First-principles data

r²SCAN run on MoB₂ (molybdenum diboride) (R3̄m), (112̄3) face finished: E_vac − EF = 3.54 eV
r²SCAN run on ScSeS (P1̄) finished: heat of formation = -1.70 eV atom⁻¹
r²SCAN run on Ag₈CrV₇F₄₈ (C2/m) finished: ρ = 3.94 g cm⁻³, E_compound − E_competing phases = 11 meV atom⁻¹, atomization energy per atom = 4.09 eV atom⁻¹, density of states at the Fermi energy = 0.00 per eV per atom
r2SCAN+rVV10 run on KW₃Si₆ (C2/m), (001) face finished: E_vac − EF = 2.48 eV
r²SCAN run on Tl₂SiF₆ (thallium hexafluorosilicate) (Fm3̄m) finished: B0 = 26 GPa
r²SCAN run on MnRh₅Al₂ (P4/mmm) finished: ρ = 9.49 g cm⁻³, E_compound − E_competing phases = 111 meV atom⁻¹, atomization energy per atom = 5.32 eV atom⁻¹, density of states at the Fermi energy = 0.81 per eV per atom
r²SCAN run on BaNb₂O₃(PO₄)₂ (R3̄m) finished: ρ = 3.96 g cm⁻³, E_compound − E_competing phases = 4 meV atom⁻¹, atomization energy per atom = 6.14 eV atom⁻¹
r²SCAN run on Re₃TcC₂ (P3̄m1) finished: surface energy of the most stable facet and termination in the C-rich limit = 3.73 J/m²
LDA run on rock-salt zirconium carbide (Fm3̄m) finished: average volume per atom = 12.5 A^3/atom [experiment: volume = 12.98 Å³/atom (298 K, diffraction)]
HSE06 run on Sr4YBi2AlO12 (P21/c) finished: calculated VBM–CBM gap = 3.14 eV
PBEsol run on LiNi₂Si₂ (I4/mmm) finished: B0 = 119 GPa
r²SCAN run on Na6Mg3Ge4Se12 (P2) finished: magnetic moment = 0.00 μB per atom
r²SCAN run on Ti₂TaZnC₂ (P6₃/mmc) finished: magnetic moment = 0.00 μB per atom
HSE06 run on Be2SeS (P3m1) finished: calculated smallest direct band-gap energy Eg,dir = 5.13 eV, ρ = 3.42 g cm⁻³, E_compound − E_competing phases = 26 meV atom⁻¹
r²SCAN run on Ba₂₄Bi₁₅O₆₀(NO₄) (R3m) finished: heat of formation = -1.89 eV atom⁻¹
r2SCAN+rVV10 run on BaCu₂TiS₄ (P2₁/c) finished: magnetic moment = 0.00 μB per atom